compound	symmetry	system	experiment	functional	remark	result
benitoite (BaTiSi3O9)	-	-	-	vdW-DF-cx	-	calculated energy band gap 3.28 eV
UO	Fm-3m	-	a = 4.92 Å (NaCl type, 298 K)	B3LYP	-	a 5.028 Å
CsInTe2	C2/c	on the r2SCAN+rVV10 structure	-	r2SCAN0	-	calculated E_g^dir 3.24 eV
cubic nickel monoxide	-	-	zone-centre TO phonon = 401 cm⁻¹ (NaCl type)	PBE0	-	Γ-point TO mode frequency 381 cm-1
CaMn2O4 marokite	-	-	ordered moment = 3.6 μB (orthorhombic, for Mn, 4.2 K)	rVV10	-	spin contribution to the Mn magnetic moment 3.01 μB
spinel zinc gallate	Fd-3m	-	highest zone-centre phonon = 706 cm⁻¹ (powder, Raman)	GGA-PBE	without LO-TO splitting	highest-frequency Γ mode without LO–TO splitting 660 cm-1
cubic Laves phase HfV2	-	-	-	vdW-DF-cx	-	E_f 0.03 eV per atom
rutile ZnF2	P42/mnm	-	cohesive energy = 3.63 eV per atom (heats of formation)	r²SCAN	-	crystal cohesive energy 3.64 eV per atom
skutterudite iridium triantimonide	-	-	formation enthalpy = -0.4716 eV/atom (powder, high-temperature direct synthesis calorimetry)	HSE	-	E_f -0.50 eV per atom
TlGaTe2 (thallium gallium telluride)	I4/mcm	-	a = 8.43, c = 6.858 Å (TlSe type, 298 K, X-ray powder diffraction)	LAK	-	a 8.897 Å; cell parameter along the c axis 7.078 Å
spinel cobalt chromite	Fd-3m	DFT+U geometry obtained with the r2SCAN functional	-	r2SCAN+U with independent particles and HSE06's gap, at 589 nm	-	refractive index (RI) 2.20; birefringence Δn 0.000
Ir (iridium)	-	-	longitudinal speed of sound = 5380 m/s (fcc, 293 K), transverse speed of sound = 3042 m/s (polycrystal, 293 K), Debye temperature = 420 K (calorimetric, fit of specific heat)	r2SCAN+D4	-	longitudinal sound velocity 5.62 km/s; transverse sound velocity v_t 3.29 km/s; θ_D 448 K